DFT results

Calculations on Mg2Si [Fm-3m] with r2SCAN+rVV10 yield a calculated min. direct gap of 2.464 eV. In the lab, it shows a smallest direct gap of 2.17 eV (roughly, at 77 K, by reflectivity). Calculations on zincblende beryllium sulfide [F-43m, no. 216] with GAM yield a calculated min. direct gap of 5.997 eV. Calculations on CdPb3SSe3 [Cm, no. 8] with RS-DDH+SOC yield a calculated min. direct gap of 0.790 eV. Calculations on In3GaAl2N6 (indium gallium aluminum nitride) [P3m1, no. 156] ((0001) biaxial strain, ε = +1.2%) with HSE06 yield a calculated min. direct gap of 1.654 eV, a strain energy E_s of 3.778 meV per atom and a mean in-plane stress (negative in compression) of 3.801 GPa. With HSE06, we obtain for Sn2Sb2Te5 [P-3m1, no. 164] a calculated min. direct gap of 0.479 eV. With r2SCAN, we obtain for RbNbSe3 [Cmc21] (on the lattice of RbNbS3) (remark: doubtful: the gap is so narrow that the bands may be crossed or inverted) a calculated min. direct gap of 0.099 eV. Calculations on Rb2NaGaI4 [P2/m] (at 1 GPa) with PBEsol yield a calculated min. direct gap of 2.873 eV. With optB88-vdW, we obtain for MgBeZn2Te4 (magnesium beryllium zinc telluride) [R3m, no. 160] ((10-10) biaxial strain, ε = -1.6%) a calculated min. direct gap of 1.561 eV.